PET-OMat-S (machine-learned potential) run on L12 FeNi3 finished: cell volume per atom = 11.0 Å³/atom; vs experiment: volume = 11.14 Å³/atom (diffraction)